Computed values

r2SCAN gives RhK2F4 (I4/mmm) a theoretical density of 3.63 g/cm³, an energy relative to competing phases of 178 meV per atom and a cohesion energy of 3.86 eV atom⁻¹. r2SCAN predicts that Sn4CuIr3 (I-42m) has a volume per atom of 25.5 Å3/atom. r²SCAN+U predicts that brownmillerite Cr2Ca2O5 has a theoretical density of 3.98 g/cm³ and an energy relative to competing phases of 149 meV per atom. r2SCAN predicts that CeFeSi (P4/nmm) (no spin) has a volume per atom of 18.1 Å3/atom. r2SCAN predicts that CsH2AsO4 (Fdd2) has a phonon frequency with the largest IR intensity of 2534 cm-1, a band strength A of the most intense infrared absorption of 4249 km/mol per formula unit, a total IR intensity per unit volume of 88.01 km/mol per Å³, a strength of the most intense infrared absorption line normalised to the summed strength of all lines of 38 % and an ω_max(Γ) without LO-TO splitting of 2690 cm-1. PBE predicts that huntite-type yttrium chromium borate has a largest site-resolved magnetic moment of 2.39 Bohr magnetons, a magnetic polarization J of 0.18 T and a lowest energy among non-FM spin configurations, referenced to FM of -1 meV per magnetic atom. r2SCAN predicts that LuSr2Si6 (I41/amd) has a net magnetic moment μ of 0.00 Bohr magnetons per atom. a test of r²SCAN+U+rVV10's magnetic order (no splitting calculated) predicts that CrVF5 (C2/c) has an average altermagnetic spin splitting (HSE06) of 0.000 eV. PBE gives Y2RuGa6 (Fm-3m) a theoretical density of 6.83 g/cm³, an energy relative to competing phases of 26 meV per atom, a cohesion energy of 3.98 eV atom⁻¹ and a Fermi-level density of states of 0.55 per eV per atom. r2SCAN gives NiBC3N3 (Imma) a heat of formation of 0.19 eV atom⁻¹. Experimentally, SrIBr (Pnma) has an optical gap of 5.7 eV (78 K). r²SCAN+rVV10 gives strontium bromide iodide (P-62m) a theoretical energy gap of 4.03 eV. r²SCAN+rVV10 predicts that PbB2O3F2 (P31m) has a bulk modulus B of 85 GPa.